According to GGA-PBEsol, GaAuTe2 (space group I-42d) has an a of 6.207 Å, a unit-cell edge length c of 12.26 Å, a D_calc of 7.343 g cm⁻³, an avg. NN distance rNN of 2.664 Å, a shortest bond length from Ga to its first coordination sphere of 2.652 Å and a longest Ga bond length in the first coordination shell of 2.652 Å.

According to vdW-DF-cx, Ti6Se5O (space group P-62m) (remark: doubtful: it includes the strain energy of another functional's geometry) has a mixing energy relative to TiO and TiSe in the P-6m2 structure of 168.0 meV per atom.

At the rev-vdW-DF2 level, CdI2-type hafnium disulfide (+2% uniaxial strain along [1-100]) shows a volume of 22.4 Å³ per atom.

According to GGA-PBEsol, Sr2GeSiN4 (space group I-4) (on the lattice of Ca2GeSiN4) (remark: without LO-TO splitting) has a maximum zone-center phonon frequency (no LO-TO splitting) of 922 cm⁻¹.

According to N12, SrCaSc2N2O2 (space group Pm) (remark: doubtful) has an electron effective mass m* of 1.00 m₀.

At the SCAN0 level, potassium azide (space group R-3m) shows a volume of 19.9 Å³ per atom. As measured, KN3 (I4/mcm) has a volume of 16.62 Å³/atom (diffraction).

According to HISS, Pt4IrCo (space group C2/m) (remark: doubtful) has a mixing energy relative to IrPt2 and CoPt2 in the Immm structure of -85.22 meV per atom.

According to r²SCAN+D3(BJ), Ca5SrP3At3 (space group Cm) has a mean electronic dielectric constant ε∞ of 5.677 and a mean long-wavelength refractive index of 2.383.

According to LDA, SnAgNi2 (space group P63/mmc) (on the lattice of Ni2InSn) has an electronic density of states near the Fermi level (within about 0.2 eV) of 0.629 states/eV per atom.

According to HSE, Ca2PtAuP2 (space group P-6m2) (+4.5% biaxial strain in the (001) plane) has an electronic density of states near the Fermi level (within about 0.2 eV) of 0.152 states/eV per atom, an E_strain of 33.92 meV per atom and a mean in-plane stress σ∥ (positive = tensile) of 5.800 GPa.

At the MACE-MPA-0 (machine-learned potential) level, Ir4Cu3Ge2 (space group P-3m1) (remark: without LO-TO splitting) shows a maximum zone-center phonon frequency (no LO-TO splitting) of 215 cm⁻¹.

At the r²SCAN level, AlCo3 (space group Fm-3m) shows a magnetization M of 1.21 μB per atom.

At the PET-MAD-S 1.6 (machine-learned potential) level, Ca2CN2F2 (space group P-3m1) shows a formation energy from the elements of -2.43 eV/atom.

At the HSE level, ZnCd3Se4 (space group R3m) (on the lattice of Cd3ZnS4) shows a calculated minimum vertical band gap of 1.873 eV.

According to LDA, CuCsSe (space group Cmcm) (-2.4% uniaxial strain along [100]) (remark: without LO-TO splitting) has a maximum zone-center phonon frequency (no LO-TO splitting) of 347 cm⁻¹.

At the sX-LDA level, SrBa2SO6 (space group Fm-3m) (at 4.5 GPa) shows a calculated minimum vertical band gap of 5.679 eV.